| crystal | symmetry | case | measured | theory | remark | result |
|---|---|---|---|---|---|---|
| K4CdP2 | R-3m | - | - | r2SCAN+rVV10 and r2SCAN | - | hole polaron effective mass 8.9 m_0 |
| TiVIr2 | Amm2 | - | - | r2SCAN + spin-orbit coupling | - | Ir orbital magnetic moment (spin quantization axis along c) 0.009 μ_B |
| TiMn2C | P4/nmm | - | - | r2SCAN + spin-orbit coupling | - | magnetocrystalline anisotropy constant -0.97 MJ/m³; magnetocrystalline energy -0.15 meV per magnetic atom |
| Fd-3m ZnGa2O4(110) on Pnma GdScO3(001) | - | - | - | r2SCAN+rVV10 | - | interfacial dipole shift 1.49 eV |
| zinc-blende InAs | F-43m | As on In's site | - | DD-RSH-CAM | further charges may be stable | ZPL position for hole capture by a center of charge +1 0.32 eV; Franck–Condon relaxation energy on hole trapping by the +1 charge state 0.22 eV; average phonon energy for hole capture in charge state +1 21 meV; lower-bound estimate of the Huang–Rhys parameter S for hole trapping in charge state +1 10.8; classical barrier for nonradiative hole capture in charge state +1 0.01 eV |
| Y10Ga3Sb3 | P-62m | - | - | DFT-r2SCAN | - | electron count per formula unit in the interstitial region 0.32 |
| c-In2O3 | - | Cr_i | - | DD-RSH-CAM | - | zero-phonon line for electron capture in charge state +4 3.51 eV; relaxation energy E_rel (electron capture, initial charge +4) 1.69 eV; mean energy of the phonons coupled to electron capture by a center of charge +4 68 meV; lower-bound Huang-Rhys factor for capture of an electron by the defect with charge +4 24.8; classical electron capture barrier ΔE_b (initial charge +4) 0.50 eV; emission maximum assuming radiative electron capture by a center of charge +4 1.83 eV |
| BiMgAuTe3 | P21/m | 197Au Mössbauer spectrum | - | r2SCAN+rVV10 | - | electric quadrupole splitting at the gold nucleus 3.54 mm/s; principal EFG component V_zz at the Au site 30.1 ×10²¹ V/m²; asymmetry parameter of the electric field gradient at Au 0.83 |
| ordered Ba1.5Sr0.5Ge | Ibam | p-type conduction | - | r2SCAN + spin-orbit coupling | The undoped crystal's own electrons and holes change the coefficient by 10 μV/K or more up to 10¹⁹ per cm³ at 300 K, up to 10¹⁹ at 600 K and up to 10²⁰ at 900 K, and the second set's often at heavier doping and lower temperature too. Those values, of which some even have their sign reversed, hang on the gap, and on giving electrons and holes the same relaxation time. r2SCAN usually makes a gap too narrow. HSE06 gives these bands a gap of 0.24 eV | Seebeck coefficient at 300 K and a carrier concentration of 1e+21 cm⁻³ 28 μV/K |
| AlCrMoO6 | P42nm | - | - | r2SCAN + spin-orbit coupling | - | magnetocrystalline anisotropy constant -0.071 MJ/m³; magnetocrystalline energy -0.040 meV per magnetic atom |
| Zr4MnRu3 | P4/mmm | - | - | DFT-r2SCAN | - | Curie temperature T_C 970 K; magnetic ordering temperature in the mean-field approximation 1340 K; Weiss temperature θ_W 1340 K; bandwidth of the spin-wave dispersion 556 meV |
| Ag2GeS3 | Cmc21 | structure relaxed at the r²SCAN level | band gap = 1.98 eV (optical absorption edge) | G₀W₀@HSE06 | - | computed E_g 2.17 eV |
| Zr3Ir2AuAl3 | P-62m | - | - | DFT-r2SCAN | - | principal EFG component V_zz at the Ir site 46.1 ×10²¹ V/m²; asymmetry parameter of the electric field gradient at Ir 0.00 |
| BaLaCuSeS2 | Cmcm | p-type conduction | - | HSE06 + spin-orbit coupling | - | Seebeck coefficient at 900 K and a carrier concentration of 1e+18 cm⁻³ 722 μV/K; Seebeck coefficient at 900 K and a carrier concentration of 1e+19 cm⁻³ 524 μV/K; Seebeck coefficient at 900 K and a carrier concentration of 1e+20 cm⁻³ 330 μV/K; Seebeck coefficient at 900 K and a carrier concentration of 1e+21 cm⁻³ 157 μV/K |
| CrB-type TaB(010) grown on fcc Rh(111) | - | - | - | r2SCAN+rVV10 | - | W_sep 5.82 J m⁻²; shortest film–substrate distance 2.09 angstrom; ΔΦ (TaB relative to Rh) -0.28 eV |
| cubic InSb(100) deposited on chalcopyrite ZnSnSb2(100), fit 3 | - | - | - | r2SCAN+rVV10 with HSE06 band edges | not checked against measurements | VBO (InSb relative to ZnSnSb2) -0.09 eV; CBO (InSb relative to ZnSnSb2) -0.36 eV |